Calculated properties

La4P3S (Cmmm) was studied in r2SCAN+rVV10, where its mean La Bader volume equals 22.4 Å3, its mean P Bader volume equals 32.3 Å3 and its mean S Bader volume equals 29.8 Å3. Au1 Mn1 Pt2 (P4/mmm) was studied in DFT (r2SCAN), where its CIE L* equals 83, its CIELAB red-green coordinate a* equals -2, its b* coordinate in CIELAB colour space equals 0.00 and its C*$_{ab}$ equals 2. Within DFT (r2SCAN), F4 Sr1 Zn1 (Cmc2$_1$) is found to have a cell volume per atom of 13.7 Å³ per atom. Experiment gives F4 Sr1 Zn1 (I41/a) a volume of 14.42 Å³/atom (diffraction). N1 Nb6 P2 (C2/m) was studied in DFT (r2SCAN), where its K$_0$ equals 220 GPa.